Simulation summary

* BaAuSb (P6₃/mmc, hexagonal): r2SCAN meta-GGA mass per unit volume 8.06 g/cm3, cohesive energy 3.75 eV per atom, total DOS at the Fermi energy 0.03 per eV per atom
* Ti₂FeRh (Fm3̄m, cubic): r2SCAN meta-GGA mass per unit volume 7.47 g/cm3, E_hull (compound itself excluded from the hull) 34 meV atom⁻¹, cohesive energy 5.39 eV per atom, total DOS at the Fermi energy 0.59 per eV per atom
* Na₂AgBr₃ (P4/nmm, tetragonal): optB86b-vdW ΔE_f -1.2 eV per atom
* Y₄Si₂Te₉ (C2/m, monoclinic): r2SCAN+rVV10 mass per unit volume 5.11 g/cm3, E_hull (compound itself excluded from the hull) 6 meV atom⁻¹, cohesive energy 4.46 eV per atom
* Sr₂Fe₃O₈ (P1̄, triclinic): r2SCAN meta-GGA ΔE_f -2.1 eV per atom
* LaMn₃Cr₄O₁₂ (Im3̄, cubic): r2SCAN+U ΔE_f -2.5 eV per atom
* Sr₂ZnTeO₆ (C2/m, monoclinic): HSE06 hybrid DFT calculated direct band gap 3.60 eV, mass per unit volume 6.13 g/cm3, E_hull (compound itself excluded from the hull) 25 meV atom⁻¹ [experimental value: band gap 4.14 eV (powder, 298 K, diffuse reflectance)]
* VMoBC (Cmcm, orthorhombic): DFT (PBE) bulk modulus K 287 GPa
* Li₂LaAs₂ (I4/mmm, tetragonal): DFT (PBE) total magnetic moment per atom 0.0 μ_B/atom
* K₂LiCoBr₆ (P3̄m1, trigonal): r2SCAN+rVV10 total magnetic moment per atom 0.0 μ_B/atom
* Sr2Ni3Sb2O12 (C2/m): r2SCAN meta-GGA maximum magnetic moment on an individual atom 1.62 Bohr magnetons, μ_0M 0.00 T, energetic preference for ferromagnetism over the lowest-lying alternative ordering -8 meV per magnetic atom
* AgAsSe₂ (P2₁/c, monoclinic): HSE06 hybrid DFT calculated VBM–CBM gap 0.6 eV [experimental value: AgAsSe2 (rocksalt (B1), Fm-3m): band gap 0.9 eV]
* CoICl (Cc, monoclinic): r2SCAN+U+rVV10 maximum magnetic moment on an individual atom 2.54 Bohr magnetons, μ_0M 0.00 T, energetic preference for ferromagnetism over the lowest-lying alternative ordering -27.1 meV per magnetic atom
* D022 TaAl₃: DFT (PBE) bulk modulus K 132 GPa
* sulvanite (Cu₃VS₄): DFT (PBE) ΔE_f -0.6 eV per atom
* MnMoSCl₃ (Pm, monoclinic): r2SCAN+U calculated VBM–CBM gap 2.5 eV